Simulation summary

Compound; Symmetry; System; Method; Remark; Result; lab value
Au6In2Sn; #12; neutral vacant In site (Va_In), 27-atom cell, from the pure elements; HSE06; doubtful: it includes the strain energy of another functional's geometry; energy of formation 0.78 eV; -
ordered In0.5Ga0.5Se; #156; -; r²SCAN+D3(BJ); -; "cell length a 3.881 Å; lattice constant c 16.53 Å"; -
PdNi3GeSi3; #146; Zn atom occupying a Pd lattice site (Zn_Pd), 1 in 4; OFR2; -; DOS near EF (about ±0.4 eV) 0.424 states/eV per atom; -
ordered LiTa0.5Nb0.5O3; #25; F atom occupying an O lattice site (F_O) (next to 1 Nb), 1 in 18; PBEsol; -; "cell length a 3.942 Å; lattice constant b 7.858 Å; lattice constant c 4.011 Å; mean shortest interatomic distance from the doping site 2.075 Å; change in cell volume per atom 0.623 %"; -
Mg3AlB8; #191; neutral B-on-Al antisite (B_Al), 48-atom cell, from the pure elements; PBEsol+D3; doubtful: it includes the strain energy of another functional's geometry; energy of formation 3.20 eV; -
Ag3Zn2Al6; R-3m; Sn substituting for Zn, 1 in 8; optPBE-vdW; -; DOS near EF (about ±0.4 eV) 0.334 states/eV per atom; -
TiTaCN(11-20) slab; #160; 4.6 Å film; HSE06; -; calculated band-gap energy 0.00 eV; -
Mg4Ag3Ga; #123; Cd atom occupying an Ag lattice site (Cd_Ag) (site 2 of 2), 1 in 12; PET-MAD-S 1.6 (machine-learned potential); doubtful: it relaxed to a cell whose proportions differ from the given one's by over 8%; substitution energy 0.27 eV; -
USbAsO6; #8; nanosheet, 2 layers; HLE16; doubtful; ionization potential 6.99 eV; -
Sn2S3; R-3; -; LDA; -; mean atomic volume 23.8 Å^3/atom; Sn2S3 (Pnma): volume 23.28 Å³/atom (diffraction)
CaMgAl; P-62m; In substituting for Al (next to 6 Ca and 3 Mg), 1 in 9; TM; doubtful: it includes the strain energy of another functional's geometry; substitution energy -0.60 eV; -
ordered Mg0.25Cd0.25Zn0.5Se; #121; Cu atom occupying a Mg lattice site (Cu_Mg), 1 in 5; r²SCAN; -; "total spin moment ms of the cell 1 μ_B; largest single-site spin moment (m_max) 0.321 μ_B"; -